DFT (LDA) gives B3N2Sb (P3m1) a DOS within ~0.2 eV of E<sub>F</sub> of 0.169 states/eV per atom. PET-OMAD-S+D3(BJ) (machine-learned potential) predicts that InGaAlAs3 (Cm) has a wavenumber of the lowest-lying optical phonon at the Brillouin zone centre (negative if imaginary) of 52.61 cm-1. DFT-PBEsol gives orthorhombic Zr<sub>3</sub>BiN (Cmcm, #63) (remark: doubtful: it includes the strain energy of another functional's geometry) an E<sub>f</sub> of -1.03 eV atom⁻¹. PBE+D3(BJ) predicts that tetragonal Cs<sub>2</sub>LiAsI<sub>6</sub> (P4/mmm, #123) has a computed electronic band gap of 0.00 eV. DFT-PBEsol gives zeta′-Au<sub>5</sub>Sn ((10-10)-plane biaxial strain: +1.6%) a DOS within ~0.2 eV of E<sub>F</sub> of 0.266 states/eV per atom and a direction-averaged in-plane stress σ<sub>ip</sub> (positive for tension) of 2.148 GPa. Experimentally, InSb (F-43m) has a Poisson's ratio of 0.298 (isotropic average of measured elastic constants), a microindentation hardness of 225 kgf/mm², or 2.21 GPa, a longitudinal speed of sound of 3.59 km/s (293 K), a transverse speed of sound of 1.91 km/s (293 K) and a Debye temperature of 200 K (calorimetric, limit at 0 K). DFT (LDA) gives wurtzite InSb (P63mc) (remark: doubtful) an elastic stiffness c44 of 17.74 GPa, a ν (Hill average) of 0.304, an empirically estimated Vickers hardness of 3.153 GPa, a polycrystalline longitudinal elastic wave velocity v<sub>l</sub> of 3.572 km/s, an isotropic aggregate V<sub>S</sub> of 1.894 km/s and a θ<sub>D</sub> from elastic constants of 195.0 K. DFT-PBE gives monoclinic Ta<sub>7</sub>NbC<sub>8</sub> (C2/m, #12) (remark: without LO-TO splitting) a top zone-centre optical mode of 665 cm-1. PBE+D3(BJ) predicts that trigonal HfWS<sub>2</sub>Se<sub>2</sub> (P3m1, #156) (at 2 GPa) has a relative change in volume ΔV/V<sub>0</sub> of -3.899 %.